SrAl2GaSi in I4mm
functional: LDA+U
volume: 20 Å^3/atom

HfSeH2 in R3m
functional: BLYP
volume: 13 Å^3/atom

LiAlSe2 in I-42d
functional: LDA
volume: 22 Å^3/atom

HgSn4SeTe4 in I4mm
functional: GGA-PBEsol
volume: 29 Å^3/atom

GaAl3P2NAs in Pm
functional: r2SCAN+D3(BJ)
volume: 18 Å^3/atom

ZrSn2O6 in P-31m
functional: LDA+U
volume: 12 Å^3/atom

InSbO2 in R-3m
functional: GGA-PBEsol
volume: 16 Å^3/atom

LaNiRuSi2 in I-4m2
functional: HSE
volume: 17 Å^3/atom

lanthanum(III) bromide (LaBr3) in Cmcm
functional: HSE06+D3(BJ)
volume: 29 Å^3/atom
experimental value: LaBr3 (P63/m): volume 30.98 Å³/atom (diffraction)

TaAg2Cu3 in P4mm, at 16 GPa
functional: GGA-PBEsol
volume: 13 Å^3/atom

VTaCO in P-6m2
functional: BLYP
volume: 12 Å^3/atom

ZrTiCu in Imma
functional: GGA-PBEsol
volume: 17 Å^3/atom

ZrRuRhZn in Pmmm
functional: r²SCAN
volume: 15 Å^3/atom

Rh5Cu in P4/mmm, at p = 4 GPa
functional: GGA-PBEsol
volume: 13 Å^3/atom

SnGe5S2Te4 in Cm
functional: PET-OMAD-S (machine-learned potential)
volume: 25 Å^3/atom

aluminium chloride (AlCl3) in R-3, at p = 3 GPa
functional: CHGNet 0.3.0+D3(BJ) (machine-learned potential)
volume: 20 Å^3/atom
experimental value: AlCl3 (C2/m) at ambient pressure: volume 22.09 Å³/atom (diffraction)